Calculations on W₉Si [Cmmm, No. 65] with DFT (r2SCAN) yield a mean atomic volume of 15.6 A^3/atom. With r²SCAN+rVV10, we obtain for WAsO₄ [P1, No. 1] a mean atomic volume of 14.9 A^3/atom. Calculations on RbCuCoO₂ [P4̄2₁m, No. 113] with r²SCAN+U yield a mean atomic volume of 16.8 A^3/atom. With r²SCAN+rVV10, we obtain for Sn(OH)Br [P2₁2₁2₁, No. 19] a mean atomic volume of 18.6 A^3/atom. With r²SCAN+rVV10, we obtain for NaLiHgGe [P2₁/m, No. 11] a mean atomic volume of 22.1 A^3/atom. With r²SCAN+rVV10, we obtain for Li₅AsO [C2/m, No. 12] a mean atomic volume of 12.2 A^3/atom. Calculations on Fe₃Co₃Ga₂ [Amm2, No. 38] with DFT (r2SCAN) yield a mean atomic volume of 12.1 A^3/atom. With DFT (r2SCAN), we obtain for Zn2V2O7 [P-1] a mean atomic volume of 12.8 A^3/atom. In the lab, Zn2V2O7 (C2/m) shows a volume of 12.71 Å³/atom (diffraction).